DFT results

## Ni2Pt2Ag5 (Immm)
HSE06 results
theoretical band gap: 0.00 eV

## SrZn2Ge2 (P4/nmm), (100) surface, 6.5 Å film
HSE12s results
remark: doubtful: it includes the strain energy of another functional's geometry
surface energy: 0.79 J/m2

## Ni₂MgCa₂O₆ (Amm2, #38)
r²SCAN results
net moment: 0.18 μB/atom

## CrBaP₂O₇ (P-1, #2)
HSE06 results
volume: 13.4 Å³/atom
expt.: volume 13.11 Å³/atom (diffraction)

## In3Ga3N5As (Cm), S substituting for N (site 4 of 5), 1 in 15
HSE12s results
density of states within about 0.4 eV of the Fermi level: 0.057 states/eV per atom

## BaInAuGe2 (I4mm), neutral Ge vacancy, 25-atom cell
PBEsol results
density of states within about 0.4 eV of the Fermi level: 0.404 states/eV per atom

## Sr₂SnO₄ (strontium orthostannate) (Fddd, #70)
r²SCAN results
energy of formation: -2.56 eV/atom

## In5GaTeSe5, sheet
r²SCAN results
remark: doubtful
ionization energy: 5.96 eV

## Al₄Zn₃Ba (P4/mmm, #123), point defect Ge_Al, 1 of 16 replaced
r2SCAN+D3(BJ)-ATM+SOC results
remark: doubtful: it includes the strain energy of another functional's geometry
substitution energy: 0.07 eV

## tetragonal SRO (I4/mcm, #140), point defect Ni_Ru, 1 of 8 replaced
PBEsol results
remark: doubtful
substitution energy: 0.35 eV

## Nb₃Ag₂Se₆Te (010) (Amm2, #38), thickness t = 15.2 Å
PBEsol results
surface energy: 0.88 J/m2

## AgNiF₂ (11-20) (R-3m, #166), thickness t = 5.8 Å
r²SCAN results
largest spin moment on one atom: 1.740 μB